compound & symmetry & system & method & remark & result & lab value \\
\hline
Sn$_{3}$Ge$_{2}$C & P3m1 & -3.6% biaxial strain in the (0001) plane & rev-vdW-DF2 & - & lattice constant a 3.410 Å; lattice constant c 13.12 Å; density 6.453 g/cm³; mean distance to the nearest neighbour 2.368 Å; shortest distance from Ge to its first shell of neighbours 1.911 Å; longest distance from Ge to its first shell of neighbours 2.810 Å & - \\
zinc-blende CdS & F$\bar{4}$3m & at 4 GPa & PBEsol & doubtful & mean electronic relative permittivity 6.346; long-wavelength refractive index (mean over directions) 2.519 & CdS (hawleyite, F-43m) at ambient pressure: refractive index = 2.5 (at 589 nm); CdS (zincblende, F-43m) at ambient pressure: electronic permittivity = 5.27 \\
willemite-II Si$_{3}$N$_{4}$ & - & -0.5% biaxial strain in the (111) plane & GFN1-xTB (tight binding) & - & volume 10 Å³/atom & unstrained Si3N4 (P63/m): volume = 10.40 Å³/atom (295 K, diffraction) \\
LaGaAlSb$_{3}$ & P3m1 & - & PET-MAD-S 1.6 (machine-learned potential) & - & bulk modulus 41 GPa & - \\
HfNb$_{2}$N$_{3}$ & I4/mmm & - & LDA & - & calculated band gap 0.0 eV & - \\
ordered PtZr$_{0.5}$Ti$_{0.5}$S$_{4}$ & - & sheet & HSEsol & - & ionization potential 6.5 eV & - \\
InSb & F$\bar{4}$3m & on the lattice of GaSb & r2SCAN & - & bulk modulus 103 GPa & unstrained InSb (zincblende, F-43m): bulk modulus = 47.4 GPa \\
HfNi$_{2}$Si$_{2}$ & I4/mmm & - & PBEsol & - & volume 13 Å³/atom & - \\